Simulation summary

Task: estimate the r²SCAN+D3(BJ)-ATM+SOC result for the (100) surface of BaGePRh<sub>2</sub> (space group I4mm, #107) (8.0 Å slab).
Answer: E<sub>surf</sub> 1.38 J/m^2

Task: estimate the r²SCAN+SOC result for the (010) surface of C<sub>6</sub>Nb<sub>2</sub>Sc<sub>3</sub>Ta (space group C2/m, #12) (14.3 Å slab).
Answer: near-Fermi-level density of states (DOS, window half-width ≈ 0.2 eV) 0.229 states/eV per atom

Task: estimate the N12 result for selenium substituting for sulfur in Ag<sub>2</sub>GeHgSTe<sub>3</sub> (space group Cm, #8) (substitution level 1/4).
Answer: computed electronic gap between occupied and empty levels 0.070 eV

Task: estimate the DFT-PBEsol result for CMo<sub>2</sub>Pt (space group P-3m1, #164).
Answer: near-Fermi-level density of states (DOS, window half-width ≈ 0.2 eV) 0.728 states/eV per atom, average Fermi velocity 4.303 10⁵ m/s, VRH shear modulus G 130.1 GPa, Hill-averaged Young's modulus 340.1 GPa, single-crystal elastic constant C11 425.6 GPa and single-crystal elastic constant C12 193.6 GPa

Task: estimate the vdW-DF2 result for Al<sub>3</sub>Np (space group Pm-3m, #221).
Answer: largest atomic spin magnetic moment 3.665 Bohr magnetons
In the lab, it shows an ordered moment of 1.3 μB (polycrystal, for Np, neutron diffraction and 237Np Mössbauer spectroscopy).

Q: What does WC give for Cu<sub>2</sub>Ta (space group P6/mmm, #191)?
A: The near-Fermi-level density of states (DOS, window half-width ≈ 0.4 eV) is 0.330 states/eV per atom.

Task: estimate the DFT-PBEsol result for the (110) surface of O<sub>7</sub>Sc<sub>2</sub>Zr<sub>2</sub> (space group C2/m, #12) (15.8 Å slab) (remark: doubtful: the reference from which the result counts may be unsound).
Answer: E<sub>surf</sub> 0.68 J/m^2

Task: estimate the BEEF-vdW result for the (11-20) surface of AuBa<sub>2</sub>N (space group R3m, #160) (4.0 Å slab).
Answer: ionization energy 3.02 eV